Computed values

SevenNet-l3i5+D3(BJ) (machine-learned potential) run on Cs3AgO (P63/mmc) finished: atomic volume = 37.9 Å³ per atom
PET-OMAD-S (machine-learned potential) run on MgZnCd4S2Se4 (Cm, No. 8) finished: atomic volume = 25.6 Å³ per atom
HSE06+D3 run on ordered InSe0.125S0.875 (R3m, No. 160) finished: atomic volume = 27.5 Å³ per atom
PET-OMat-S (machine-learned potential) run on ThZn4 (I4/mmm, No. 139) finished: atomic volume = 19.0 Å³ per atom; vs observed: volume 18.91 Å³/atom (diffraction)
HSE06 run on VNiPd6 (P4/mmm, No. 123) finished: atomic volume = 14.1 Å³ per atom
SevenNet-0 (machine-learned potential) run on MoNiCu (P-6m2, No. 187) finished: atomic volume = 12.8 Å³ per atom
MACE-MPA-0 (machine-learned potential) run on Co4Ru2NiPdCu6 (Amm2, No. 38) finished: atomic volume = 12.2 Å³ per atom
PET-OMat-S (machine-learned potential) run on AlSb (P4_2/mnm, No. 136) finished: atomic volume = 31.9 Å³ per atom; vs observed: AlSb (F-43m): volume 28.86 Å³/atom (diffraction)